Calculated properties

rhombohedral O2PdRh (space group R-3m, #166), uniaxial strain ε = -2% along [11-20] by r2SCAN => electronic DOS in a window of about ±0.2 eV centered on the Fermi energy 0.143 states/eV per atom, strain-induced change in total energy 2.162 meV/atom, σ (uniaxial, tension positive) -3.069 GPa
double perovskite tricalcium tungstate by r2SCAN+D3(BJ)-ATM => V/N 12.7 A^3/atom [expt.: volume = 12.91 Å³/atom (diffraction)]